Au$_2$Ti (space group I4/mmm)
functional: HSE06
total magnetic moment per atom: 0.3 Bohr magnetons per atom

scheelite-type thulium orthovanadate
functional: HSE06
theoretical band gap: 0.0 eV
observed: TmVO4 (I41/amd): band gap 3.7 eV (optical measurement)

Zn$_4$PS$_2$Cl (space group I4/mmm)
functional: SevenNet-0 (machine-learned potential)
V/N: 18 Å³ per atom

AlSr (space group R$\bar{3}$m)
functional: HSE03
average DOS within approximately ±0.2 eV of the Fermi level: 0.464 states/eV per atom
mean Fermi velocity ⟨v$_F$⟩: 3.636 10⁵ m/s